C4H16ClN8NpO6 (C2/c): theory against experiment

Volume
- measured: 10.12 Å³/atom (diffraction)
- calculated, r²SCAN+rVV10: 9.59 Å³/atom